DFT (PBE) gives Co5PdNi [Cm] (+1% (001) biaxial strain) a net magnetization of 1.35 μ_B/atom. DFT (PBEsol) predicts that PbSrZr2O6 [Fm-3m] (remark: doubtful) has a directional harmonic mean hole mass ⟨1/mh*⟩⁻¹ of 1.436 m_e. DFT (LDA) predicts that β-GaTe has a Fermi-level density of states of 0.015 states/eV per atom. DFT (LDA) predicts that ordered In0.75Ga0.25Se0.75S0.25 [P3m1] has a directional harmonic mean hole mass ⟨1/mh*⟩⁻¹ of 0.116 m_e, a G_Hill of 17.54 GPa, a polycrystalline Young's modulus (Hill) of 44.32 GPa, an elastic stiffness constant C11 of 80.49 GPa and an elastic stiffness constant C12 of 27.20 GPa. PET-MAD-S 1.6 (machine-learned potential) gives B8N7P [Pm] a K0 of 322 GPa. DFT (PBEsol) predicts that ordered Sc0.5Al0.5N [R-3m] has a lowest optical phonon frequency at Γ (imaginary shown as negative) of 167.3 1/cm. CHGNet 0.3.0 (machine-learned potential) gives NaNO2 [Imm2] (remark: doubtful: it relaxed to a cell whose proportions differ from the given one's by over 8%) a cell volume per atom of 14.0 Å³/atom. In the lab, it shows a volume of 13.00 Å³/atom (30 K, diffraction). MACE-MPA-0+D3(BJ) (machine-learned potential) gives CaMgPCl [R3m] a lowest optical phonon frequency at Γ (imaginary shown as negative) of 108.9 1/cm. DFT (PBE) gives IrPt2NiSi4 [Pm] (P = 8 GPa) a theoretical electronic band gap of 0.00 eV. DFT (LDA) gives cubic PbZrO3 [Pm-3m] a theoretical electronic band gap of 2.31 eV. PBE+D3 predicts that BiSb3Se4Te2 [Pm] (+3% biaxial strain in the (001) plane, other dimensions held) (remark: doubtful) has a directional harmonic mean hole mass ⟨1/mh*⟩⁻¹ of 0.239 m_e. optB88-vdW gives ordered TlCl0.5I0.5 [Amm2] (-2.4% (001) biaxial strain) a total energy per atom referenced to zero strain of 7.245 meV/atom and a mean in-plane stress (negative in compression) of -1.407 GPa. DFT (PBE) predicts that ordered Ge0.5Si0.5O2 [P21/c] (-2.4% (010) biaxial strain) has a conduction-band effective mass of 0.37 m_e. DFT (PBE) predicts that NdGeSi [Imma] (-4.5% biaxial strain in the (001) plane, other dimensions held) has an average nearest-neighbor distance of 2.599 Å, a min. Si–1NN distance of 2.300 Å and a d_max from Si to its first coordination shell of 2.414 Å. GW (G0W0@PBE) predicts that Mo2SSe2Te [P3m1] (at 8 GPa) has a theoretical electronic band gap of 0.47 eV. MEAM (force field) gives FePd [Pm-3m] (remark: not the ground state) a cell volume per atom of 13.1 Å³/atom.